Computed values

PET-OMAD-S+D3(BJ) (machine-learned potential) run on orthorhombic LaTiTaO6 in No. 33, biaxially strained by -2.25% in the (001) plane finished: volume = 12.1 Å³/atom
PBE run on zinc-blende BP (remark: without LO-TO splitting) finished: top optical phonon = 799 cm-1; vs experimental value: highest zone-centre phonon 794 cm⁻¹ (zinc blende, 300 K, Raman scattering)
r²SCAN run on Rb2NiGe2O6 in C2221 finished: largest spin moment on one atom = 1.650 μB
GW (G0W0@PBE) run on GaAlN2 in Pmc21 finished: computed smallest direct gap = 4.360 eV
PBE run on hexagonal MoP in No. 194, -3% [1-100] uniaxial strain (remark: doubtful) finished: density of states at the Fermi level = 0.447 states/eV per atom
PBE+U run on Pb3V4O13 in R3m finished: lattice constant a = 7.207 Å, lattice constant c = 17.92 Å
PBEsol run on hexagonal NbMoSe2Te2 in No. 187 finished: density of states within about 0.2 eV of the Fermi level = 0.816 states/eV per atom
SevenNet-l3i5 (machine-learned potential) run on orthorhombic ordered Sn0.5Si0.5O2 in No. 65, biaxially strained by -0.5% in the (010) plane finished: energy relative to the unstrained cell = 1.067 meV/atom, mean in-plane stress, positive in tension = -3.412 GPa